Within PET-MAD-S 1.6 (machine-learned potential), Hf2NbCN [R3m] is found to have a shear modulus (Hill average) of 96.48 GPa, a Young's modulus (Hill average) of 248.3 GPa, an elastic constant C11 of 359.7 GPa, an elastic constant C12 of 101.6 GPa, an elastic constant C13 of 116.2 GPa and an elastic constant C33 of 357.8 GPa.

Within GGA-PBEsol, SrCaRu2Si2 [P4mm] is found to have a volume of 21.0 Å³/atom.

Pt3SSe2Te3 [P3m1] (+2% uniaxial strain parallel to [1-100]) was studied in rVV10, where its volume equals 23.7 Å³/atom.

PbCdSeTe [R3m] was studied in PET-OMAD-S (machine-learned potential) (remark: without LO-TO splitting), where its highest zone-center phonon equals 136 cm-1.

ScGaAlN3 [Imm2] (+1.5% uniaxial strain parallel to [010]) was studied in HSE, where its theoretical band gap equals 2.98 eV.

zinc metavanadate [C2] ([010]–[001] shear strain: +5.4%) was studied in N12-SX, where its theoretical band gap equals 4.04 eV. Experiment gives unstrained ZnV2O6 (C2/m) a band gap of 2.09 eV (powder, diffuse reflectance).

HfZrSn [I4mm] (on the lattice of HfNbSn) was studied in HSE, where its density of states within about 0.2 eV of the Fermi level equals 0.332 states/eV per atom and its mean Fermi velocity equals 3.704 10⁵ m/s.

La2CdCuSi2 [P-6m2] was studied in WC, where its volume equals 22.6 Å³/atom.

Within SCAN, ordered In0.5Al0.5Si [P4/mmm] is found to have a volume of 18.4 Å³/atom.

Within SevenNet-l3i5 (machine-learned potential), GaAl2N2P [Cm] is found to have a volume of 13.6 Å³/atom.

TaV2C2 [Immm] was studied in vdW-DF3-opt2, where its density of states within about 0.2 eV of the Fermi level equals 0.502 states/eV per atom.

Within GGA-PBEsol, TaNb5As2P4 [Imm2] (-2% isotropic strain within the (001) plane) is found to have an energy relative to the unstrained cell of 15.17 meV/atom and a mean in-plane stress, positive in tension of -7.692 GPa.

lanthanum niobate [F-43m] was studied in DD-r²SCANH, where its theoretical band gap equals 8.48 eV. In the lab, LaNbO4 (C2/c) shows an optical gap of 4.35 eV (from a fit that allows for excitons, at an unstated temperature, by diffuse reflectance, on a powder).

Within DFT-LDA, LiYPdSn [F-43m] is found to have a hole mass (harmonic mean over directions) of 0.264 m_e.

Li2TlBiBr6 [R-3] was studied in r²SCAN, where its hole mass (harmonic mean over directions) equals 0.742 m_e.

4H-zinc sulfide (external pressure of 7.5 GPa) was studied in CHGNet 0.3.0 (machine-learned potential), where its volume equals 18.6 Å³/atom. Measurements on ZnS (4-layer polytype, P63mc) at ambient pressure find a volume of 19.81 Å³/atom (diffraction).

GaAl4N2P3 [I-4m2] (-1.2% isotropic strain within the (001) plane) was studied in HSE, where its theoretical band gap equals 0.47 eV.

Within HISS, W2TaAl3 [Cmmm] is found to have a density of states within about 0.2 eV of the Fermi level of 0.381 states/eV per atom.

FeMn2Pt2Ni4 [Immm] was studied in PBEsol+DMFT (remark: not the ground state), where its theoretical band gap equals 0.00 eV.

Within GGA-PBEsol, ordered Si2.5GeSn0.5C [R3m] is found to have a formation energy of 0.45 eV/atom.

Within r²SCAN+rVV10, YInSc2Te2 [P4mm] (remark: doubtful: it includes the strain energy of another functional's geometry) is found to have an energy of mixing from YScTe and InScTe in the P4/nmm structure of 70.10 meV/atom.

PbTe2 [I4/mcm] ([110]–[001] shear strain: +4.5%) was studied in r²SCAN, where its mean distance to the nearest neighbour equals 2.961 Å, its shortest distance from Pb to its first shell of neighbours equals 3.328 Å and its longest distance from Pb to its first shell of neighbours equals 3.484 Å.

Within SG4, TaSiP [P4/nmm] is found to have a volume of 14.8 Å³/atom.

Ga5N3O3 [Pmm2] was studied in r²SCAN+D3(BJ) (remark: doubtful), where its hole mass (harmonic mean over directions) equals 2.512 m_e.

InGa2Al3As4Sb2 [Cm] was studied in r²SCAN, where its hole mass (harmonic mean over directions) equals 0.193 m_e, its highest zone-centre vibration of the computed cell equals 357.4 cm⁻¹ and its energy of mixing from In3Al3As4Sb2 and Ga3Al3As4Sb2 in the Cm structure equals 0.558 meV/atom.

Within TASK, Zr2N2Se [P63/mmc] is found to have a theoretical smallest direct gap of 2.242 eV.

Within r²SCAN, TiTaZn2 [P4/mmm] is found to have a density of 9.606 g/cm³, a mean distance to the nearest neighbour of 2.781 Å, a lattice constant a of 2.824 Å, a lattice constant c of 7.796 Å and a mean distance from the Zn site to its 12 nearest neighbours of 2.801 Å.

Hf2ZrSnSe8 [C2/m] was studied in r²SCAN (remark: doubtful: it includes the strain energy of another functional's geometry), where its formation energy equals -1.23 eV/atom.

Y2BiO2 [I4/mmm] (+2.4% isotropic strain within the (100) plane) was studied in r²SCAN+SOC, where its density of states within about 0.2 eV of the Fermi level equals 0.126 states/eV per atom and its mean in-plane stress, positive in tension equals 2.362 GPa.

Within rev-vdW-DF2, PtRhB2 [I-4m2] is found to have a volume of 13.5 Å³/atom.

Within r²SCAN, L12 HfPt3 (-0.75% isotropic strain within the (001) plane) is found to have a volume of 16.0 Å³/atom. In experiments on unstrained HfPt3 (P63/mmc), the volume is 15.83 Å³/atom (diffraction).

Within SevenNet-l3i5 (machine-learned potential), Ca2AgMg [Amm2] is found to have a volume of 29.7 Å³/atom.